1. cubic nickel chromite: BEEF-vdW spin contribution to the Ni magnetic moment 1.34 μ_B, spin contribution to the Cr magnetic moment 2.38 μ_B [experiment: NiCr2O4 (Fddd): ordered moment 1.83 μB (for Ni, 2 K, neutron powder diffraction), ordered moment 1.49 μB (for Cr, 2 K, neutron powder diffraction)]
2. rhombohedral zinc germanate (No. 148): DFT (LDA) mean atomic volume 12.8 Å3/atom [experiment: volume 13.41 Å³/atom (diffraction)]
3. B2 ScRu (Pm-3m): optB86b-vdW E_f -0.55 eV/atom [experiment: formation enthalpy -89 kJ/mol, or -0.461 eV per atom (give or take 0.023, by direct synthesis calorimetry)]
4. ZnTe (F-43m): optB86b-vdW longitudinal sound speed c_l 3.70 km/s, v_T 2.00 km/s, θ_D 215 K [experiment: longitudinal speed of sound 3.8 km/s (298 K), Debye temperature 223 K (zincblende, from elastic constants, low-temperature limit)]
5. CaSnSiO5 (C2/c): BLYP, Reuss's bound, as under hydrostatic pressure bulk modulus K 96 GPa
6. monoclinic CrLiGe2O6 (No. 14): r²SCAN+U, Reuss's bound at 300 K bulk modulus K 104 GPa
7. sinoite (disilicon dinitride oxide): r²SCAN0 theoretical E_g 7.68 eV
8. BeTe (F-43m): r²SCAN+rVV10 elastic stiffness constant C33 103 GPa, elastic stiffness constant C44 53.0 GPa, elastic stiffness constant C66 53.0 GPa
9. fluorite urania: DFT (PBEsol) spin contribution to the U magnetic moment 1.62 μ_B [experiment: ordered moment 1.74 μB (fluorite, for U)]
10. orthorhombic NiLu (No. 62): r²SCAN+D4 unit-cell edge length a 6.890 Å, b lattice parameter 4.008 Å, length of lattice vector c 5.294 Å
11. tetragonal Au2Y (No. 139): HSE06, corrected for spin-orbit coupling E_f -0.89 eV/atom [experiment: formation enthalpy -253.8 kJ/mol (high-temperature direct synthesis calorimetry)]
12. Ni3Si (Pm-3m): OFR2 elastic stiffness constant C33 353 GPa, elastic stiffness constant C44 147 GPa, elastic stiffness constant C66 147 GPa